DFT results

| Formula | Space group | Case | Theory | Result | measured |
|---|---|---|---|---|---|
| rock-salt LaP | Fm-3m | on the r2SCAN structure | DD-r2SCANH | calculated minimum vertical gap between the valence and conduction bands 0.54 eV | - |
| fluorite CeO2 | - | - | vdW-DF2 | average volume per atom 15 Å³ per atom | volume = 13.19 Å³/atom (295 K, diffraction) |
| ZnLi2Ge | F-43m, No. 216 | - | RPBE | E_form -0.3 eV/atom | - |
| rock-salt RbCl | Fm-3m | - | AM05 | a-axis lattice constant 6.660 Å | a = 6.581 Å (298 K) |
| lacunar spinel Mo4GaS8 | F-43m, No. 216 | - | PBE+D3 | average volume per atom 17 Å³ per atom | volume = 17.77 Å³/atom (diffraction) |
| BiTeCl | P6_3mc, No. 186 | geometry: r2SCAN-rVV10 | QSGW with the vertex | calculated minimum vertical gap between the valence and conduction bands 2.15 eV | band gap = 0.7 eV (polar hexagonal layered, optical spectroscopy) |
| K3SbS4 | Cmc21 | - | MS2 | E_form -1.0 eV/atom | - |
| lacunar spinel V4AlS8 | F-43m, No. 216 | - | DFT-PBE | average volume per atom 18 Å³ per atom | - |
| rock-salt RbI | Fm-3m, No. 225 | geometry: r2SCAN-rVV10 | an optimally tuned hybrid with spin-orbit coupling | calculated band-gap energy 6.6 eV | band gap = 6.1 eV (rocksalt) |
| zinc-blende GaP | F-43m | on the r2SCAN structure | LC-ωPBE | calculated band-gap energy 6.6 eV | band gap = 2.3 eV (zincblende, 300 K) |
| InF3 | R-3c, No. 167 | - | DFT-PBE | calculated minimum vertical gap between the valence and conduction bands 4.00 eV | band gap = 8.2 eV |
| NiO | Fm-3m | - | r2SCAN+U | spin moment at the Ni site 1.66 μ_B | ordered moment = 1.77 μB (rocksalt (cubic), antiferromagnetic, for Ni) |